DFT results

PBEsol predicts that YAlO₃ in R3̄c, no. 167 (+1% biaxial strain parallel to (0001)) has a mean atomic volume of 10 Å³/atom. Experimentally, unstrained YAlO3 (P63/mmc) has a volume of 12.34 Å³/atom (diffraction).
PET-OMAD-S (machine-learned potential) predicts that ordered Mg₀.₅Zn₀.₅O in Pm, no. 6 (+2% biaxial strain parallel to (010)) has a mean atomic volume of 12 Å³/atom.